Computed values

ordered In$_{0.5}$Ga$_{0.5}$N in No. 6; SevenNet-0 (machine-learned potential); cell volume per atom 14 Å³/atom
zinc-blende cobalt mononitride; PBE; cell volume per atom 10 Å³/atom
ordered In$_{0.5}$Ga$_{0.5}$S in No. 160; PBE+D3(BJ); cell volume per atom 24 Å³/atom
rock-salt InSe in Fm-3m; LDA; cell volume per atom 24 Å³/atom
C40 CrSi2 in P6222; PBEsol; cell volume per atom 12 Å³/atom [experiment: volume = 12.02 Å³/atom (diffraction)]
MnP-type palladium monogermanide; PET-OMat-S (machine-learned potential); cell volume per atom 17 Å³/atom [experiment: volume = 15.75 Å³/atom (diffraction)]
MoSTe in No. 164; PBE+D3(BJ); cell volume per atom 20 Å³/atom
VPtSi in No. 194; MACE-MPA-0 (machine-learned potential); cell volume per atom 14 Å³/atom
Al$_{12}$Mo in No. 204; PBEsol; cell volume per atom 16 Å³/atom
In$_2$Cu$_3$ScO$_6$ in No. 12; r²SCAN+D3(BJ)-ATM; cell volume per atom 13 Å³/atom
ordered Sn$_{0.25}$Si$_{0.25}$Ge$_{0.5}$ in No. 156; PET-OMat-S (machine-learned potential); cell volume per atom 26 Å³/atom
Bi$_3$SbS$_2$TeSe$_3$ in No. 8; r²SCAN+rVV10; cell volume per atom 29 Å³/atom